## barium calcium tin oxide (BaCaSn₂O₆) (Amm2, #38)
MACE-MPA-0 (machine-learned potential) results
average volume per atom: 14 Å3/atom

## O₂Si (P3₁21, #152), external pressure of 9 GPa
PBE+D3(BJ) results
theoretical minimum direct energy gap: 6.425 eV
experimental value: O2Si (P42/mnm) at ambient pressure: optical gap 8.75 eV (single crystal, 290 K, optical absorption threshold)

## AlAs₂Ga₂Sb (P3m1, #156)
DFT (PBEsol) results
average volume per atom: 25 Å3/atom

## RuFe intermetallic (Pm3̄m, #221)
vdW-DF2 results
remark: doubtful: it includes the strain energy of another functional's geometry
relative energy E_rel (reference: Cmmm structure): -60.95 meV atom⁻¹